Simulation summary

| Compound | Symmetry | Case | Method | Remark | Result | observed |
|---|---|---|---|---|---|---|
| C10H6Cl2N2O4 | P-1 | under biaxial strain of +2% in the (001) plane, other dimensions fixed | rVV10 | - | computed direct band gap 1.346 eV | - |
| LaBi | P4/mmm | on the lattice of LaSb | PBEsol | doubtful | mean Fermi velocity ⟨vF⟩ 3.980 10⁵ m/s | - |
| barium strontium niobium oxide (Ba3SrNb2O9) | P63/mmc | +3% (0001) biaxial strain | SevenNet-l3i5 (machine-learned potential) | - | V/N 18 A^3/atom | unstrained Ba3SrNb2O9 (P63/mmc): volume 16.33 Å³/atom (diffraction) |
| Sc4Au3Cu intermetallic | P4/mmm | -0.75% (001) biaxial strain | r2SCAN | - | unit-cell edge length a 3.325 angstrom; unit-cell edge length c 13.53 angstrom; mass density 9.261 g/cc; average nearest-neighbor distance 2.885 angstrom; min. Cu–1NN distance 2.836 angstrom; maximum first-shell bond length around copper 2.836 angstrom | - |
| barium platinum sulfide (BaPtS3) | P63/mmc | - | r2SCAN | - | mass density 5.971 g/cc; average nearest-neighbor distance 2.587 angstrom; unit-cell edge length a 6.679 angstrom; unit-cell edge length c 6.171 angstrom; avg. NN distance at the Pt site (6 neighbors) 2.399 angstrom | - |
| CrOF2 | P4/mmm | - | r2SCAN | not the ground state | elastic tensor component C13 29.16 GPa; elastic tensor component C44 52.29 GPa; maximum local spin moment 2.183 Bohr magnetons; νH 0.269; polycrystalline longitudinal elastic wave velocity vl 8.712 km s⁻¹; transverse sound velocity vt of the polycrystalline aggregate 4.895 km s⁻¹ | - |
| CuInTe2 (copper indium telluride) | Pmn21 | - | LDA | doubtful: it includes the strain energy of another functional's geometry | formation enthalpy -0.2 eV per atom | CuInTe2 (I-42d): formation enthalpy -107.1 kJ/mol |
| C4H8N2O2Se | P-1 | - | r2SCAN+D3(BJ)-ATM | - | V/N 10 A^3/atom | - |
| MoClI3 | P63mc | on the lattice of HfClI3 | r2SCAN+D3(BJ) | - | net magnetic moment μ 0.4 μB/atom | - |
| yttrium copper telluride (YCuTe2) | C2/m | - | HSE06 | - | transverse sound velocity vt of the polycrystalline aggregate 1.868 km s⁻¹; Debye temperature ΘD from the average sound velocity 203.7 K | - |
| Gd2S2Te | P-3m1 | - | HSE06 | - | net magnetic moment μ 2.8 μB/atom | - |
| Ti2Zr2CN3 | R-3m | on the lattice of Hf2Zr2CN3 | rev-vdW-DF2 | - | mean density of states in a window of roughly ±0.2 eV centred on EF 0.384 states/eV per atom | - |
| Ba2CuGe2O7 | P-421m | - | HSE06 | - | computed band gap Eg 3.6 eV | - |
| C4H12F4O2Se2Sn2 | P-1 | P = 2 GPa | HSE06+BSE | - | binding energy E_bind of the lowest momentum-direct exciton 1.211 eV; energy of the lowest optically active exciton 3.653 eV; n_BSE(589 nm) 2.037 | - |
| Co4Pt3 intermetallic | I4/mmm | - | MACE-MPA-0 (machine-learned potential) | doubtful: the cell is unstable against strain in DFT | modulus of rigidity (Hill average) 105.6 GPa; VRH Young's modulus 276.4 GPa; elastic tensor component C11 427.7 GPa; elastic tensor component C12 109.5 GPa; elastic tensor component C13 189.6 GPa; elastic tensor component C33 330.4 GPa | - |
| ilmenite-type zinc metatitanate | - | under biaxial strain of +3% in the (0001) plane, other dimensions fixed | r2SCAN | - | effective mass of electrons 3.18 m_e | - |